| formula | symmetry | system | functional | remark | volume [Å³/atom] | experiment |
|---|---|---|---|---|---|---|
| tetragonal ordered GeS0.4Se0.6 | I4/mmm | - | hybrid DFT (HSE06) | - | 21.4 | - |
| orthorhombic CuCOBr | Pmn2_1 | - | DFT-LDA | - | 18.0 | - |
| Nb3Rh | Pm-3n | -1% uniaxial strain along [110] | r2SCAN+SOC | - | 17.0 | unstrained Nb3Rh (Pm-3n): volume = 16.73 Å³/atom (diffraction) |
| ZrPtS3Te | P3m1 | - | r2SCAN+D3(BJ) | - | 22.9 | - |
| tetragonal intermetallic TaVIr2 | I-4m2 | - | DFT (r2SCAN) | - | 14.8 | - |
| rhombohedral MnCoF6 (manganese cobalt fluoride) | R-3 | - | revPBE0 | not the ground state | 13.2 | - |
| ReGe | P213 | - | MS1 | - | 14.4 | - |
| monoclinic Ni2GeO6 | C2/m | - | r2SCAN+rVV10 | - | 10.0 | - |
| rhombohedral PtNi2Si4 (platinum nickel silicide) | R-3m | - | hybrid DFT (HSE06) | - | 13.5 | - |
| monoclinic ordered Cs1.5Rb0.5CuAs0.5P0.5 | Pm | - | vdW-DF2 | - | 36.1 | - |
| MgZn4Se3Te2 | R3m | -1% biaxial strain in the (0001) plane | DFT-LDA | - | 24.5 | - |
| Ag4BC | P4/mmm | - | hybrid DFT (HSE06) | - | 14.7 | - |
| Ta3W5 | Cmmm | - | PET-OMat-S (machine-learned potential) | - | 16.8 | - |
| rhombohedral ordered Sc0.2Ga0.4Al0.4N | R3m | -1% (0001) biaxial strain | PET-OMat-S (machine-learned potential) | - | 11.7 | - |
| trigonal CaClI | P3m1 | - | rVV10 | - | 33.3 | - |
| PtNiCuAl3 | P3m1 | - | r2SCAN+rVV10 | - | 12.9 | - |